## ordered Cd0.8Zn0.2O(11-20) surface (R3m), 5.2 Å slab
GGA-PBEsol results
computed minimum direct band gap: 0.889 eV
measured: Cd0.8Zn0.2O (alloy, Fm-3m): optical gap = 2.52 eV (film, Optical gap)

## ordered Cd0.5Hg0.5S0.5Se0.5(100) surface (Pmn2_1), 6.3 Å slab
BEEF-vdW results
ionization energy: 6.05 eV

## Li2CdSiSe4 (I-42m)
r²SCAN results
bulk elastic modulus: 39 GPa

## strontium orthostannate (Fddd)
GGA-PBEsol results
ΔHf: -2.41 eV atom⁻¹